Simulation summary

Within r2SCAN meta-GGA, fcc LaH3 is found to have a density of 5.45 g cm⁻³, an E_hull (compound itself excluded from the hull) of -30 meV per atom and a cohesive energy E_c of 3.41 eV/atom. Experiment gives it a density of 5.26 g/cm³.

AuInSiSe4 (C2/c, monoclinic) was studied in r2SCAN+rVV10, where its total magnetic moment per atom equals 0.00 μB per atom.

Within r2SCAN+U, Rb2MnBr6 (Fm-3m, cubic) is found to have an average volume per atom of 31.9 Å³ per atom.

Cs2LiSbF6 (P4/nmm, tetragonal) was studied in r2SCAN+rVV10, where its computed E_g equals 5.36 eV.

LiRaSeF (R-3m, rhombohedral) was studied in r2SCAN+rVV10, where its ΔH_f equals -2.60 eV/atom.

PdO2 (P63mc) was studied in optB86b-vdW, where its average volume per atom equals 11.6 Å³ per atom.

BaPbO2 (Cc) was studied in r2SCAN meta-GGA, where its density equals 7.71 g cm⁻³, its E_hull (compound itself excluded from the hull) equals -13 meV per atom and its cohesive energy E_c equals 4.67 eV/atom.

Within r2SCAN meta-GGA, Ag7ZrF15 (Cm, monoclinic) is found to have a computed minimum direct band gap of 0.55 eV.

Within r2SCAN meta-GGA, K2FeO4 (P-3m1, trigonal) is found to have a computed E_g of 1.86 eV.

Cs3SbTe4 (I-43m, cubic) was studied in r2SCAN+rVV10, where its total magnetic moment per atom equals 0.00 μB per atom.

NH4Se2Br3 (C2, monoclinic) was studied in r2SCAN meta-GGA, where its ΔH_f equals -0.36 eV/atom.

Within r2SCAN meta-GGA, MnNbO4 (I-4m2, tetragonal) is found to have an average volume per atom of 11.6 Å³ per atom.

Within r2SCAN meta-GGA, Zr2RuIrSn2 (P-4m2, tetragonal) is found to have an average volume per atom of 21.4 Å³ per atom.

Within r2SCAN meta-GGA, NiPdAl3 (P3m1) is found to have a total magnetic moment per atom of 0.00 μB per atom.

Within DFT (PBE), Lu3Pt5Al6 (Immm, orthorhombic) (compare: mixture) is found to have a DFT-PBE atomic volume of 17.51 Å³ per atom and an energy of formation calculated with the PBE functional of -1.094 eV/atom.

Within DFT (PBE), Ba3B2N4 (C2/m) is found to have an average volume per atom of 20.6 Å³ per atom. As measured, Ba3B2N4 (P212121) has a volume of 19.25 Å³/atom (diffraction).

Ba2SrNb2O8 (C2/m) was studied in r2SCAN meta-GGA, where its ΔH_f equals -3.15 eV/atom.

YbGa (Pm-3m, cubic) was studied in r2SCAN meta-GGA, where its density equals 8.93 g cm⁻³, its E_hull (compound itself excluded from the hull) equals 10 meV per atom, its cohesive energy E_c equals 3.04 eV/atom and its density of states at the Fermi level equals 0.82 per eV per atom.

Ba2NiF6 (I4/mmm, tetragonal) was studied in r2SCAN+U, where its total magnetic moment per atom equals 0.00 μB per atom.

Zr6FeAl2 (P-62m, hexagonal) was studied in r2SCAN meta-GGA, where its average volume per atom equals 20.3 Å³ per atom. Experimentally, it has a volume of 20.29 Å³/atom (diffraction).

Within r2SCAN meta-GGA, HfVP (Pnma, orthorhombic) is found to have a total magnetic moment per atom of 0.00 μB per atom.

Within r2SCAN meta-GGA, LiFeF4 (R-3, rhombohedral) is found to have a ΔH_f of -2.76 eV/atom.

NiCoO2 (P4/mmm, tetragonal) was studied in r2SCAN meta-GGA, where its total magnetic moment per atom equals 0.00 μB per atom.

K2NiVCl6 (P21/c, monoclinic) was studied in r2SCAN meta-GGA, where its maximum on-site magnetic moment equals 2.37 μ_B, its J_s equals 0.05 T and its E(lowest non-FM order) − E(FM) equals -27 meV per magnetic atom.

VIrSi (Pnma, orthorhombic) (NM calculation) was studied in r2SCAN meta-GGA, where its ΔH_f equals -0.71 eV/atom.

FeAl2BO6 (Pmn21, orthorhombic) was studied in r2SCAN+U, where its bulk modulus B_0 equals 191 GPa.

UVO5 (P2221, orthorhombic) was studied in r2SCAN+rVV10, where its ΔH_f equals -3.04 eV/atom.

Within r2SCAN meta-GGA, LiCrMoCl7 (C2) is found to have an average volume per atom of 23.2 Å³ per atom.

Within DFT (PBE), Ca2PdAu (Fm-3m, cubic) is found to have a density of 6.85 g cm⁻³, an E_hull (compound itself excluded from the hull) of 1 meV per atom, a cohesive energy E_c of 3.38 eV/atom and a density of states at the Fermi level of 0.48 per eV per atom.

Within r2SCANh, YBS3 (P21, monoclinic) is found to have an average volume per atom of 19.0 Å³ per atom.

Within r2SCAN meta-GGA, NaSbN2 (I41/amd) is found to have a computed E_g of 0.88 eV.

Ni5ZnAl2 (Pmm2, orthorhombic) was studied in r2SCAN meta-GGA, where its total magnetic moment per atom equals 0.00 μB per atom.